Computed values

Compound & Symmetry & System & observed & Functional & Remark & Result \\
\hline
B6P5Sb & Cm & - & - & GW (G0W0@HSE06) & - & computed widest gap near the Fermi level 1.251 eV; computed gap between filled and empty levels 1.251 eV \\
RhZn₂Al₆ & No. 189 & - & - & MACE-MPA-0 (machine-learned potential) & - & formation energy -0.26 eV per atom \\
β-CuGaO₂ & - & Al incorporated on the Ga sublattice, 25% Al doping & CuGaO2 (Pna21): optical gap 1.47 eV (at an unstated temperature, by diffuse reflectance, on a powder) & HSE06 hybrid DFT & doubtful: the cells may differ in a second way, such as a distortion that only some of them made, so their differences needn't come from the stated change & computed widest gap near the Fermi level 1.216 eV; computed gap between filled and empty levels 1.216 eV \\
PdAu2 & R-3m & (10-11) surface, 3.7 Å film & - & HSE06 hybrid DFT & doubtful & work function 4.97 eV \\
Y₈In₃GaO₂ & No. 6 & - & - & SevenNet-l3i5 (machine-learned potential) & - & energy of mixing from Y4In2O and Y4Ga2O in the P21/m structure -8.795 meV/atom \\
In₂HfCl₂Br₄ & No. 12 & - & - & HISS & - & computed band gap 4.04 eV \\
Cs₂ZnP₂Se₆ & No. 2 & I incorporated on the Se sublattice (site 1 of 6), 1 out of 24 & - & N12 & - & net spin moment of the cell 1.002 μB; largest spin moment on one atom 0.190 μB \\
AgAl2In3Se8 & P-4 & - & - & r2SCAN meta-GGA & - & mean electron effective mass 0.19 electron masses \\
Mg₂Ga₂Al₃ & No. 12 & (100) facet, t_film = 9.5 Å & - & HSE06 hybrid DFT & doubtful: it includes the strain energy of another functional's geometry & surface energy 0.72 J/m² \\
WMo₃S₂Se₆ & No. 6 & - & - & HSE06 hybrid DFT & - & computed widest gap near the Fermi level 1.387 eV; computed gap between filled and empty levels 1.387 eV \\
Ti3FeS6 & P-31c & neutral Ti vacancy (site 2 of 2), 40-atom cell & - & DFT (PBEsol) & - & density of states within about 0.4 eV of the Fermi level 0.622 states/eV per atom; spin polarisation near the Fermi level -2.76 %; net spin moment of the cell 3.667 μB; largest spin moment on one atom 2.388 μB \\
Ba₂Nb₅O₉ & No. 123 & La incorporated on the Ba sublattice, 1 out of 4 & - & HSE06 hybrid DFT & - & density of states within about 0.4 eV of the Fermi level 0.136 states/eV per atom \\
CaRu2C2 & I4/mmm & neutral Ca vacancy, 25-atom cell, from the pure elements & - & PET-OMAD-S (machine-learned potential) & - & formation energy 2.84 eV \\
Co₃GaGe₂ & No. 191 & neutral O interstitial defect, calculated in a cell of 36 atoms & - & r2SCAN meta-GGA & doubtful & largest shift of a host atom 0.524 Å \\
CdHg2Te3 & I-4m2 & Ag substituting for Hg, 1 in 10 & - & rev-vdW-DF2 & - & computed gap between filled and empty levels 0.000 eV \\
Ir7Co & Fm-3m & Pd substituting for Co, 1 in 4 & - & MACE-MPA-0 (machine-learned potential) & - & substitution energy 0.38 eV \\
LiLuC₂O₆ & No. 148 & Ba incorporated on the Lu sublattice, 1 out of 4 & - & MACE-MPA-0 (machine-learned potential) & - & substitution energy 2.74 eV \\
WAs₂ & No. 12 & Nb incorporated on the W sublattice, 1 out of 12 & - & HSE06 hybrid DFT & - & density of states within about 0.4 eV of the Fermi level 0.287 states/eV per atom \\
ZrNb₂N & No. 129 & (101) facet, t_film = 9.4 Å & - & r2SCAN meta-GGA & - & work function 3.75 eV \\
Ca3Zn2Si4 & C2/m & - & - & PET-OMat-S (machine-learned potential) & - & volume 21.3 Å³ per atom \\
RhNi3 & P63/mmc & (0001) surface, 8.2 Å film & - & r2SCAN meta-GGA & - & net magnetic moment 0.90 μB per atom \\
IrCo₈ & No. 139 & (001) facet, t_film = 5.3 Å & - & HSE06 hybrid DFT & doubtful: the cells may be in different spin or electronic states, so their differences needn't come from the stated change & net magnetic moment 1.86 μB per atom \\
ZnIn5As5Sb & Fmm2 & middle pair & - & DFT-LDA & doubtful: it includes the strain energy of another functional's geometry & interaction energy of the pair (negative for attraction) -0.064 eV \\
TiNb2WC2 & Pm & O substituting for C (next to 5 Nb and 1 Ti), 1 in 8 & - & vdW-DF3-opt2 & - & density of states within about 0.4 eV of the Fermi level 0.458 states/eV per atom \\